Formula & Space group & Theory & Calculated smallest valence-to-conduction band separation at the same k-point [eV] & Bandgap calculated with spin–orbit coupling (SOC) [eV] & D$_{calc}$ [g/cm³] & E$_{compound}$ − E$_{competing}$ phases [meV/atom] & observed \\
\hline
strontium metaniobate (SrNb$_2$O$_6$) & Pnma & HSE06 & 4.48 & 4.48 & 5.19 & -31 & SrNb2O6 (P21/c): band gap 4.18 eV (powder, UV-vis diffuse reflectance absorption edge); SrNb2O6 (monoclinic, P21/c): density 5.11 g/cm³ (298 K) \\